DFT results

When CsLaP4O12 (P21) is measured, the volume is 16.23 Å³/atom (293 K, diffraction). HSE06+D3 predicts that CsLaP4O12 in P21 has a volume of 16.1 Å3/atom.

PET-OMAD, harmonic, on a structure that the potential relaxed and DFT didn't predicts that dicesium tin hexaiodide double perovskite (remark: without LO-TO splitting) has a highest Γ-point phonon frequency of 160 cm⁻¹.

AM05 predicts that Tl2Hg3Te4 in C2/c has a lattice constant a of 12.823 angstrom, a unit-cell parameter b of 7.402 angstrom, a unit-cell parameter c of 13.921 angstrom and a lattice parameter β of 118.36 degrees.

rVV10 predicts that Pt2B in P6_3/mmc has a lattice constant a of 2.973 angstrom and a unit-cell parameter c of 10.495 angstrom.

As measured, Sr2AlNbO6 (Fm-3m) has a static permittivity of 18.7 (polycrystal, 90 K, capacitance bridge). r²SCAN+rVV10 predicts that cubic double perovskite strontium aluminum niobate has a static relative permittivity of 24.4.

Experiment gives RbI (Fm-3m) a = 7.32 Å (rocksalt). B3LYP gives rock salt rubidium iodide in Fm-3m a lattice constant a of 7.574 angstrom.

As measured, Y3Ga5O12 (Ia-3d) has a shear modulus of 92 GPa (garnet, single crystal, average from measured elastic constants, Brillouin scattering), a Young's modulus of 235 GPa (garnet, single crystal, average from measured elastic constants, Brillouin scattering), a Poisson's ratio of 0.28 (garnet, single crystal, average from measured elastic constants, Brillouin scattering), a C11 of 290.3 GPa (ultrasonic velocities) and a C12 of 117.3 GPa (ultrasonic velocities). BEEF-vdW gives Y3Ga5O12 (YGG) in Ia-3d a shear modulus of a randomly oriented polycrystal of 80.2 GPa, a tensile modulus (isotropic) of 204 GPa, a Poisson coefficient ν in the isotropic approximation of 0.273, an elastic tensor component C11 of 247 GPa, an elastic tensor component C12 of 101 GPa and an elastic tensor component C13 of 101 GPa.

revPBE+D3 gives EuIG (EuIG) a spin magnetic moment μ_S on the europium atom of 6.13 μB and a spin magnetic moment μ_S on the iron atom of 3.27 μB.

When YbPO4 (I41/amd) is measured, the formation enthalpy is -1937 kJ/mol, or -3.346 eV/atom (powder, 298 K, oxide-melt drop solution calorimetry). optB86b-vdW predicts that xenotime ytterbium(III) phosphate has a ΔE_f of -2.88 eV atom⁻¹.

In experiments on BaS (Fm-3m), the formation enthalpy is -464 kJ/mol (298 K). r²SCAN+D4 predicts that rock-salt BaS in Fm-3m has a ΔE_f of -2.44 eV atom⁻¹.

DFT-r2SCAN predicts that chalcopyrite manganese germanium diarsenide has a spin magnetic moment μ_S on the manganese atom of 4.09 μB.

In experiments on CaB4O7 (P21/c), the formation enthalpy is -3360.3 kJ/mol (single crystal, 298 K). PET-OMATPES (a learned potential that was trained on r²SCAN), at its own relaxed structure and not DFT's gives CaB4O7 in P21/c a ΔE_f of -2.79 eV atom⁻¹.